At the a Pourbaix diagram (r2SCAN, with tabulated energies of ions and oxides) level, Ti8CN7 [Fm-3m, cubic] shows a fraction of atoms, not counting oxygen and hydrogen, that pass into solution or the gas phase at pH 0 and a potential of 0 V of 100 %, a volume of oxygen-bearing solid decomposition products relative to the original volume at 0 V and pH 0 of 0.0 and a Gibbs free energy relative to the stable Pourbaix phases at 0 V and pH 0 of 1.21 eV atom⁻¹.